First-principles data

[optB88-vdW] beta-B2HfO5: volume = 8.6 Å³/atom
[HSE06+D3] CsCl-type TlBr [Pm-3m]: volume = 30.3 Å³/atom; vs measured: volume 31.52 Å³/atom (diffraction)
[LAK] CuSO4·5H2O [P-1]: volume = 8.5 Å³/atom; vs measured: volume 8.54 Å³/atom (100 K, diffraction)
[r2SCAN-L] α-Cl6W: volume = 27.1 Å³/atom; vs measured: volume 25.50 Å³/atom (diffraction)
[vdW-DF-cx] monoclinic MgO4W: volume = 11.0 Å³/atom; vs measured: volume 10.98 Å³/atom (diffraction)
[vdW-DF2] TiRh3 [Pm-3m]: volume = 15.4 Å³/atom; vs measured: volume 13.96 Å³/atom (diffraction)
[AM05] B5CdK3O10 [P21/c] (remark: it relaxed far from the starting structure): volume = 14.7 Å³/atom; vs measured: volume 13.75 Å³/atom (296 K, diffraction)
[r2SCAN+D4] MgTa2O6 (magnesium tantalum oxide) [P42/mnm]: volume = 11.3 Å³/atom; vs measured: volume 11.38 Å³/atom (diffraction)
[DFT (r2SCAN)] CsCl-type CuSc: volume = 17.0 Å³/atom; vs measured: volume 17.26 Å³/atom (diffraction)
[r2SCAN0] LaAu [Pnma]: volume = 27.8 Å³/atom
[PBE0] 1T-HfTe2 [P-3m1]: volume = 33.1 Å³/atom
[HSE06+D3] CInTi2 MAX phase: volume = 14.1 Å³/atom
[PET-MAD (a learned potential that was trained on r2SCAN), at its own relaxed structure and not DFT's] L12 Rh3Ta: volume = 14.5 Å³/atom; vs measured: volume 14.38 Å³/atom (diffraction)
[B3LYP] Br2CuO2Sr2 [I4/mmm] (remark: it relaxed far from the starting structure): volume = 28.3 Å³/atom; vs measured: volume 19.50 Å³/atom (diffraction)
[r2SCAN-L] rhombohedral Br3Cr: volume = 28.6 Å³/atom; vs measured: volume 25.74 Å³/atom (diffraction)
[PBE0] InAlP2 (indium aluminum phosphide) [I-42d]: volume = 22.8 Å³/atom
[HSE06+D3] Ba5In4S7Te4 [Imm2]: volume = 30.2 Å³/atom; vs measured: volume 31.43 Å³/atom (293 K, diffraction)
[DFT (LDA)] Cs2SO4 [Pnma]: volume = 18.4 Å³/atom; vs measured: volume 20.00 Å³/atom (diffraction)
[r2SCAN+rVV10] C15 Fe2Zr: volume = 14.8 Å³/atom; vs measured: volume 14.83 Å³/atom (diffraction)
[HSEsol] SmPd2Al3 intermetallic [P6/mmm]: volume = 17.4 Å³/atom; vs measured: volume 17.76 Å³/atom (diffraction)
[r2SCAN+rVV10] Er3Al5O12 (erbium aluminum oxide) [Ia-3d]: volume = 10.5 Å³/atom; vs measured: volume 10.72 Å³/atom (102 K, diffraction)
[rev-vdW-DF2] Pb2O3 (lead oxide) [P21/c]: volume = 15.8 Å³/atom; vs measured: volume 15.28 Å³/atom (diffraction)
[r2SCAN+D4] Cs2AgSbCl6 double perovskite [Fm-3m]: volume = 30.3 Å³/atom; vs measured: volume 30.32 Å³/atom (213 K, diffraction)
[LAK] scheelite-type O4PbW [I41/a]: volume = 15.6 Å³/atom; vs measured: volume 14.81 Å³/atom (290 K, diffraction)